Simulation summary

| Crystal | Symmetry | Case | Functional | Result | experimental value |
|---|---|---|---|---|---|
| ordered Sn0.5Ge0.5S0.25Se1.75 | P1 | - | HSE06+D3(BJ) | theoretical width of the largest electronic gap close to EF 0.717 eV; theoretical energy gap between occupied and unoccupied states 0.717 eV | - |
| Sc6PtCu5 | Cmmm | neutral platinum-on-copper antisite defect (site 1 of 3), supercell size: 36 atoms | DFT-PBEsol | electronic density of states near the Fermi level (within about 0.4 eV) 0.733 states/eV per atom | - |
| Sn2AsTe | P-3m1 | selenium replacing tellurium (site 2 of 2), 1 in every 9 substituted | DFT-PBEsol | electronic density of states near the Fermi level (within about 0.4 eV) 0.448 states/eV per atom | - |
| Ca5Mg | P4/mmm | neutral vacancy on the magnesium sublattice, supercell size: 24 atoms | DFT (LDA) | electronic density of states near the Fermi level (within about 0.4 eV) 1.146 states/eV per atom | - |
| Mo5B3 | Fmmm | sulfur replacing boron (10-fold site), 1 in every 12 substituted | DFT-r2SCAN | electronic density of states near the Fermi level (within about 0.4 eV) 0.532 states/eV per atom | - |
| AlCl3 (aluminum chloride) | R-3 | nanosheet, 1L | r2SCAN+D3(BJ) | cleavage energy 0.19 J/m² | - |
| ZrNiGe | P63mc | (11-20) surface, 8.1 Å film | SevenNet-0 (machine-learned potential) | surface formation energy 1.66 J/m² | - |
| CsAlH2(1 0 0) surface | Cmcm | thickness t = 11.9 Å | DFT-PBEsol | electron affinity 1.79 eV | - |
| Zr2Sn2S7Se | Pm | neutral S vacancy (site 5 of 5), 24-atom cell, from the pure elements | rVV10 | E_form 1.12 eV | - |
| GaTe (gallium telluride) | R-3m | - | r2SCAN+D3(BJ) | bulk elastic modulus 25 GPa | GaTe (C2/m): bulk modulus 30 GPa (lattice constants under pressure) |
| Ti2N (dititanium nitride) | P-3m1 | neutral vacancy on the titanium sublattice, supercell size: 27 atoms | DFT-HSE06 | electronic density of states near the Fermi level (within about 0.4 eV) 0.514 states/eV per atom | - |
| MnFeGe | Pmmn | cobalt replacing iron, 1 in every 8 substituted | DFT-r2SCAN | electronic density of states near the Fermi level (within about 0.4 eV) 0.497 states/eV per atom; DOS spin polarization near EF -33.59 %; net spin magnetisation per cell 43.56 μ_B; largest local magnetic moment (spin contribution) 3.402 μ_B | - |